Calculated properties

Q: What does r2SCAN+D3(BJ) give for MoNbS₃Se (No. 156) (P = 1.5 GPa)?
A: The volume is 18.7 Å³ per atom.

Task: estimate the SevenNet-l3i5 (machine-learned potential) result for β-trisilicon tetranitride (P = 15 GPa) (remark: without LO-TO splitting).
Answer: highest Γ-point phonon frequency 1086 cm-1
Measurements on Si3N4 (P63/m) at ambient pressure find a highest zone-centre phonon of 1047 cm⁻¹ (Raman).